PBE gives a neutral In vacancy in H2InCrO4 (space group Pm) (32-atom cell) (remark: doubtful) a calculated max. energy gap near E$_{F}$ of 0.797 eV. r2SCAN gives a neutral missing nitrogen atom (VN) (site 1 of 2) in β-germanium nitride (28 atoms per supercell) a calculated max. energy gap near E$_{F}$ of 1.582 eV and a calculated highest occupied to lowest unoccupied eigenvalue gap of 0.000 eV. PBEsol predicts that Al$_{4}$P$_{2}$AsSb (space group R3m) has a calculated max. energy gap near E$_{F}$ of 0.249 eV and a calculated highest occupied to lowest unoccupied eigenvalue gap of 0.249 eV. rev-vdW-DF2 gives Bi substituting for Te in Ga2TeSe (space group R3m) (under -1.2% of biaxial strain in the (0001) plane (on the ordered crystal's own axes), 14.3% Bi) a calculated max. energy gap near E$_{F}$ of 0.327 eV and a calculated highest occupied to lowest unoccupied eigenvalue gap of 0.000 eV. In the lab, GaTe0.5Se0.5 (alloy, monoclinic, C2/m) shows a band gap of 1.8 eV (nanostructure, photoluminescence). r2SCAN+D3(BJ)-ATM gives a hafnium substitutional on protactinium (HfPa) in protactinium pentachloride (PaCl$_{5}$) (space group C2/c) (25% Hf-doped) a calculated max. energy gap near E$_{F}$ of 2.104 eV and a calculated highest occupied to lowest unoccupied eigenvalue gap of 0.213 eV. SCAN gives Cd$_{2}$Zn$_{2}$S$_{3}$Se (space group P3m1) a calculated max. energy gap near E$_{F}$ of 1.180 eV and a calculated highest occupied to lowest unoccupied eigenvalue gap of 1.180 eV. HSE06 predicts that a chlorine substitutional on sulfur (ClS) (site 1 of 2) in Ga$_{2}$Al$_{2}$Se$_{3}$S (space group P3m1) (12.5% Cl-doped) has a calculated max. energy gap near E$_{F}$ of 0.498 eV and a calculated highest occupied to lowest unoccupied eigenvalue gap of 0.000 eV. PBEsol gives P substituting for S in a sheet of MoS2 (12.5% P) a calculated max. energy gap near E$_{F}$ of 1.533 eV and a calculated highest occupied to lowest unoccupied eigenvalue gap of 0.000 eV.